Simulation summary

We ran PBEsol on delta′-Ti2N (space group I41/amd) (+1.2% uniaxial strain along [001]) and found that its volume is 12.4 Å³ per atom. As measured, unstrained Ti2N (I41/amd) has a volume of 12.58 Å³/atom (diffraction).
We ran r2SCAN on orthorhombic Co4Ni5Pt (space group Amm2) (shear strain of +3.6% between the [100] and [001] directions) and found that its density of states within about 0.2 eV of the Fermi level is 0.787 states/eV per atom, its spin polarisation near the Fermi level is -63.87 %, its largest spin moment on one atom is 2.024 μB, its energy relative to the unstrained cell is 6.130 meV/atom and its shear stress is 4.882 GPa.